Calculated properties

| Formula | Symmetry | Case | experiment | Functional | Remark | Formation enthalpy [eV per atom] |
|---|---|---|---|---|---|---|
| CoRuSi₄ | R-3m | - | - | r2SCAN meta-GGA | doubtful: it includes the strain energy of another functional's geometry | -0.3 |
| AlYSi₂O₇ | C2 | - | - | MACE-MPA-0 (machine-learned potential) | - | -3.2 |
| NbBiPb₂O₆ | Pmm2 | - | - | DFT (PBEsol) | - | -1.7 |
| GaMo₆P | Pm-3 | - | - | rev-vdW-DF2 | doubtful: it includes the strain energy of another functional's geometry | -0.2 |
| TaLaSr₂N₄ | C2/m | - | - | MACE-MPA-0 (machine-learned potential) | - | -1.1 |
| W₂SSe₃ | P-3m1 | - | - | PET-OMat-S+D3(BJ) (machine-learned potential) | - | -0.6 |
| NiFe₃B₂ | Fmm2 | - | - | AM05 | doubtful: it includes the strain energy of another functional's geometry | -0.4 |
| CaTi2S4 | Fd-3m | - | - | DFT (PBEsol) | - | -1.5 |
| VTa₃Se₁₀ | Amm2 | - | - | r2SCAN meta-GGA | - | -0.5 |
| Re3MoO12 | Im-3m | - | - | revPBE | doubtful: it includes the strain energy of another functional's geometry | -1.6 |
| NiPt₇Ge₂Si₆ | Pm | - | - | DFT-LDA | - | -0.7 |
| M'-type TaYO₄ | - | input structure in space group P2/c | formation enthalpy -2067 kJ/mol (M' monoclinic, powder, 298 K, oxide melt solution calorimetry with literature oxide enthalpies) | r2SCAN meta-GGA | doubtful: it includes the strain energy of another functional's geometry | -3.6 |
| Sn2Ge5Si | P3m1 | - | - | DFT (PBEsol) | - | 0.1 |
| W3MoO12 | P4 | - | - | WC | doubtful: it includes the strain energy of another functional's geometry | -2.1 |
| TaVO₄ | P-4m2 | - | - | r2SCAN meta-GGA | doubtful: it includes the strain energy of another functional's geometry | -2.8 |
| GeSb₂Se₄ | I-4m2 | - | - | PW91 | doubtful: it includes the strain energy of another functional's geometry | -0.1 |
| ZnSnSe₂ | P-6m2 | - | - | r2SCAN meta-GGA | doubtful: it includes the strain energy of another functional's geometry | -0.5 |
| Zr4O7Se | Pmm2 | - | - | DFT (PBEsol) | - | -3.1 |
| SnGe₂O₃ | P4/mmm | - | - | SevenNet-0 (machine-learned potential) | doubtful: it relaxed to a cell whose proportions differ from the given one's by over 8% | -0.8 |
| TiAl₂PbO₆ | R32 | - | - | SevenNet-l3i5 (machine-learned potential) | - | -2.4 |
| NbTi2O6 | C222 | - | - | MACE-MPA-0 (machine-learned potential) | - | -3.0 |
| Hf₂LaRbS₆ | P4/mmm | - | - | AM05 | doubtful: it includes the strain energy of another functional's geometry | -1.6 |
| FeCoNi | P3m1 | - | - | r2SCAN meta-GGA | doubtful: it includes the strain energy of another functional's geometry | 0.0 |
| Ni₂CaAs₂ | I4/mmm | - | - | r2SCAN meta-GGA | doubtful: it includes the strain energy of another functional's geometry | -0.7 |
| Li2Cu3F6 | C2/m | - | - | DFT (PBE) | - | -1.8 |
| InAlN₂ | R-3m | - | - | DFT-LDA | doubtful: it includes the strain energy of another functional's geometry | -0.6 |
| HfTiS₂Se₂ | P3m1 | - | - | PBE+D3(BJ) | - | -1.4 |
| ZrPbO₃ | P4mm | - | - | DFT-LDA | - | -2.9 |
| PbTiBa₂O₆ | Amm2 | - | - | r2SCAN+rVV10 | - | -2.7 |
| P₂WO₈ | Pnnm | - | - | DFT (PBE) | - | -2.0 |
| In₃AuAs₂Se₂ | P-4m2 | - | - | PET-OMAD-S (machine-learned potential) | - | -0.2 |
| Bi₂InGa | P3m1 | - | - | r2SCAN meta-GGA | doubtful: it includes the strain energy of another functional's geometry | 0.0 |